DFT results

PBEsol gives the (1 0 0) facet of MnP-type NiSi (7.7 Å thin film) an average nearest-neighbor distance of 2.261 Å, a film thickness (nucleus to nucleus) of 6.668 Å and a shortest interatomic contact of 2.224 Å. PBEsol predicts that a substitutional Ta impurity at the Ti site (8-fold site) in Nb3Ti7Si6 (P-62m) (14.3% Ta doping) has a DOS within ~0.4 eV of EF of 0.819 states/eV per atom. GW (G0W0@PBE) predicts that TiGeN2O (Cc) has a theoretical band-gap energy of 4.36 eV. PBE predicts that the (1 0 0) facet of beta-Sn (I4_1/amd) (8.9 Å thin film) has a theoretical band-gap energy of 0.00 eV. When bulk Sn (I41/amd) is measured, the band gap is 0 eV (a metal, no gap). r²SCAN predicts that the (100) surface of TaNbN2 (Imm2) (8.7 Å film) has a DOS within ~0.2 eV of EF of 0.482 states/eV per atom. MACE-MPA-0 (machine-learned potential) predicts that a neutral In interstitial in ZnGaInO4 (R3m) (+0.8% biaxial epitaxial strain on (0001) (ordered-phase indexing), 28-atom simulation cell, elemental phases as reference) has a formation enthalpy of 4.80 eV. PBEsol predicts that ZnCdMg6O8 (P2/m) has a G_Hill of 93.82 GPa, a modulus of elasticity (Hill average) of 235.4 GPa and a VRH Poisson's ratio of 0.254. PBEsol predicts that the (11-20) surface of LiBC (P63/mmc) (5.5 Å film) has a theoretical band-gap energy of 0.76 eV. r²SCAN gives the (0 1 0) facet of SiO2 (Pna2_1) (10.7 Å thin film) a surface formation energy of 2.16 J/m^2. In experiments on SiO2 (phase not stated), the mean surface energy is 0.3 J/m². PBE predicts that a (111)-oriented film of Fe (~8 Å thick, outermost Fe replaced by Ru) has a magnetic moment per atom of 0.62 μ_B/atom. PBEsol predicts that BiNb6Sb (Pm-3) has a DOS within ~0.4 eV of EF of 0.681 states/eV per atom. PBE predicts that WMo3ZrHf (R3m) has a ρ of 11.20 g/cm³, an average nearest-neighbor distance of 2.838 Å, a unit-cell parameter a of 5.362 Å, a cell length c of 13.24 Å, a mean nearest-neighbour (NN) distance of tungsten for a coordination number of 6 of 2.696 Å and a mean nearest-neighbour (NN) distance of molybdenum for a coordination number of 6 of 2.686 Å. PBE+D4 predicts that Cd3Na (Fm-3m) has a DOS within ~0.4 eV of EF of 0.312 states/eV per atom. MS2 predicts that the (1 1 0) facet of AgLiCl2 (P4/mmm) (13.3 Å thin film) has an ionization potential (IP) of 4.85 eV. PBEsol gives the (0 0 1) facet of CoS2 (Pa-3) (5.4 Å thin film) a conduction band minimum below the vacuum level of 4.77 eV. SevenNet-0 (machine-learned potential) predicts that CuNiCoRu (I-4m2) has a C44 of 57.33 GPa, a VRH Poisson's ratio of 0.406, a polycrystalline longitudinal sound velocity of 5.092 km/s, a polycrystalline transverse sound velocity of 2.027 km/s and a Debye characteristic temperature from elastic data of 299.8 K. LDA gives a neutral Ge monovacancy (site 1 of 2) in ZrHfGe2O8 (I-4) (24-atom supercell) a net magnetic moment of the simulation cell (spin only) of 4 Bohr magnetons and a maximum atom-resolved spin moment of 0.656 Bohr magnetons. PBEsol gives a neutral F monovacancy in Cs2FCl (R-3m) (-1.2% biaxial strain in the (0001) plane of the ordered structure, 28-atom supercell) a maximum atom-resolved spin moment of 0.017 Bohr magnetons. PBEsol predicts that GaIn3Sb2As2 (Pmm2) has a mean nearest-neighbour (NN) distance of antimony for a coordination number of 4 of 2.751 Å. PBEsol predicts that a neutral Hf monovacancy in Pb2MoHfS4 (P-6m2) (32-atom supercell) has a mean outward displacement of first-shell atoms from the defect site of -0.085 Å and a largest displacement of a host atom of 0.178 Å. PW91 predicts that the (1 0 0) facet of Ni3Mo (Pmmn) (4.1 Å thin film) has a theoretical band-gap energy of 0.00 eV. LDA predicts that Ga2In3P3As2 (Imm2) has an average volume per atom of 23.6 Å3/atom. LDA predicts that the (10-10) surface of Sc2AlN3 (P-3m1) (8.1 Å film) has an ionization potential (IP) of 4.26 eV. HSE03 gives the (11-20) surface of Hg2SeTe (R3m) (6.9 Å film) a theoretical lowest direct bandgap of 1.170 eV. PW91 gives a neutral Te monovacancy in Mg3CTe (Pm-3m) (40 atoms per supercell, pure elements as reference) (remark: doubtful: it includes the strain energy of another functional's geometry) a formation enthalpy of 3.17 eV. PBE predicts that a substitutional C impurity at the N site in Ga4NPAs2 (I-4) (substituted fraction x = 1/4) (remark: doubtful: it includes the strain energy of another functional's geometry) has a substitution energy of 1.90 eV. PBE predicts that the (110) surface of CsKSnCl6 (F-43m) (11.1 Å film) has an ionization potential (IP) of 7.24 eV. HSE06@PBE gives the (1 1 0) facet of zinc-blende GaP (7.7 Å thin film) an ionization potential (IP) of 5.80 eV. In the lab, it shows an ionisation energy of 6.01 eV ((110) face). mBJ predicts that ScNaKCsF6 (Pmmm) has a theoretical band-gap energy of 5.88 eV. HSE06@PBE gives the (0 0 1) facet of ZrNF (P2_1/c) (5.3 Å thin film) a conduction band minimum below the vacuum level of 1.26 eV. PBE+D3(BJ) gives a sheet of AsSbSeTe2 (R3m) (1 layer) an ionization potential (IP) of 4.83 eV. PBEsol gives a neutral C-on-Re antisite in Re2C (P63/mmc) (24-atom cell, Re-rich) a formation enthalpy of 6.65 eV.